Simulation summary

r2SCAN+D4 gives AsP3 (space group R3) a mean clamped-ion dielectric constant of 14.93 and a polarization-averaged long-wavelength refractive index of 3.864. DFT-r2SCAN gives Au5Cd (space group P-62m) a bulk resistivity at room temperature of 5 μΩ-cm. GLLB-SC gives the magnesium mercury zinc selenide MgHgZn2Se4 (space group P-4m2) a theoretical band gap of 1.6 eV. DFT-r2SCAN gives intermetallic Sc4PdAu3Ag4 (space group Imm2) a crystallographic density Dx of 9.946 g/cm3, an average nearest-neighbor distance ⟨dNN⟩ of 2.840 angstrom, an a of 4.978 angstrom, a length of lattice vector b of 9.955 angstrom, a c lattice constant of 8.818 angstrom and a mean bond length at the Au site for 10-fold coordination of 2.900 angstrom. r2SCAN+D3(BJ) gives Na2Li2Cl3Br (space group P4/mmm) a mean clamped-ion dielectric constant of 2.696, a polarization-averaged long-wavelength refractive index of 1.642 and a Δn (ne − no) of -0.001. In the lab, unstrained SnO2 (P42/mnm) shows a thermal conductivity of 0.29 W/(cm K), or 29 W/(m K) and a thermal conductivity of 98 W/(m K) (along c, 300 K). In the lab, unstrained SnO2 (rutile, P42/mnm) shows a thermal conductivity of 55 W/(m K) (in the basal plane). DFT-r2SCAN predicts that cassiterite (tin dioxide) ((110)-plane biaxial strain: +3.6%) has a lowest Γ-point phonon frequency excluding acoustic modes (imaginary reported as negative) of 143.2 1/cm, an average lattice thermal conductivity at 300 K of 25.49 W/m-K, a basal-plane (⊥ c) lattice thermal conductivity at T = 300 K of 22.73 W/m-K, a c-axis component of the lattice thermal conductivity tensor at 300 K of 31.03 W/m-K and a mean κ_lat of the monoisotopic crystal at T = 300 K of 26.39 W/m-K. DFT-HSE06 predicts that the magnesium beryllium mercury telluride MgBe2HgTe4 (space group P-42m) has a polycrystalline shear wave velocity of 2.055 km/s and an elastic-constant Debye temperature TD of 225.0 K. DFT-PBEsol predicts that Ba4Te3O (space group Pm-3m) (remark: without LO-TO splitting) has a top zone-centre optical mode of 132 1/cm. DFT-r2SCAN predicts that CsRbLi4Br6 (space group C2/m) has an E_f of -1.9 eV atom⁻¹. DFT-r2SCAN predicts that the tantalum vanadium nitride Ta2VN3 (space group P-62c) has a phonon resistivity ρph perpendicular to c at T = 300 K of 19.23 μΩ-cm, a phonon-limited resistivity along the c axis at 300 K of 16.57 μΩ-cm, an EPC constant λ of 0.102 and a conduction-electron mean free path at 300 K of 22.93 nm. r2SCAN+D3(BJ)-ATM gives ordered In2Se2.5S0.5 (space group Cm) a volume of 26 Å³/atom. DFT-r2SCAN gives BeNa2I3Br (space group Cm) a bulk modulus of 10 GPa. DFT-PBEsol gives In3Al2AsSb4 (space group R3m) a c44 of 21.36 GPa, a Poisson's ratio (Hill) of 0.288, a HV (empirical estimate) of 3.639 GPa, a polycrystalline longitudinal sound velocity of 3.970 km/s, a polycrystalline shear wave velocity of 2.166 km/s and an elastic-constant Debye temperature TD of 228.8 K. rev-vdW-DF2 predicts that the calcium gallium nitride Ca3GaN (space group Pm-3m) (remark: without LO-TO splitting) has a top zone-centre optical mode of 306 1/cm. DFT-HSE06 predicts that intermetallic ZrPtRuZn (space group F-43m) has a density of states within about 0.2 eV of the Fermi energy of 0.070 states/eV per atom, a polycrystalline shear modulus in the Voigt-Reuss-Hill approximation of 89.76 GPa, a modulus of elasticity (Hill average) of 234.0 GPa, a Poisson's ratio (Hill) of 0.303, a polycrystalline longitudinal sound velocity of 5.149 km/s and a polycrystalline shear wave velocity of 2.736 km/s. DFT-HSE06 gives the silver zinc fluoride Ag2ZnF4 (space group I-4) a conduction-band effective mass of 0.60 mₑ.